Computed values

Compound	Space group	System	experiment	Functional	Remark	Calculated energy gap [eV]
GaPS2Se2	C2	-	-	hybrid DFT (HSE06)	-	2.81
hexagonal antiperovskite Ba3NSb	-	-	-	HISS	-	1.75
rhombohedral barium orthovanadate (Ba3V2O8)	R-3m, No. 166	+1.5% uniaxial strain along [1-100]	unstrained Ba3V2O8 (R-3m): band gap = 3.8 eV (powder, diffuse reflectance)	DFT (r2SCAN)	-	4.17
tetragonal V2MnRu3	P4/mmm, No. 123	-	-	AM05	not the ground state	0.00
monoclinic bismuth tantalate (BiTaO4)	Cm, No. 8	-	BiTaO4 (P-1): band gap = 3.06 eV (powder, UV-vis diffuse reflectance)	DFT (LDA)	-	2.78
YNiGa	P-6m2	-	-	rSCAN	-	0.00
trigonal Pb2SnS2Te	P-3m1, No. 164	+1.2% uniaxial strain along [0001]	-	SCAN	-	0.29
rhombohedral HgCd3S3Te	R3m, No. 160	-	-	hybrid DFT (HSE06)	-	0.22
cubic CsRbV2N4	F-43m, No. 216	+1% uniaxial strain along [110]	-	hybrid DFT (HSE06)	-	1.28
tetragonal YScSe2	P4/mmm, No. 123	-	-	HISS+SOC	-	0.00
monoclinic ZnC2N2S2	C2/m, No. 12	-	-	GW (G0W0 from r2SCAN)	-	5.55
orthorhombic ZnGa2SiN4	Pmm2, No. 25	-	-	optB88-vdW	-	1.23